| compound | symmetry | functional | remark | result | expt. |
|---|---|---|---|---|---|
| γ-iron | - | PBE | not the ground state; doubtful | volume 10.7 Å³/atom | volume 11.89 Å³/atom (diffraction) |
| BaPb₇Zn₄S₁₂ | Pm, monoclinic | PBE | - | formation energy -0.70 eV/atom | - |
| Co₃Ir | P4/mmm, tetragonal | LDA | doubtful: it includes the strain energy of another functional's geometry | formation energy 0.09 eV/atom | - |
| Li₂TaNbO₆ | Amm2, orthorhombic | SevenNet-0 (machine-learned potential) | - | lowest optical phonon at the zone centre (negative if imaginary) 77.39 cm⁻¹ | - |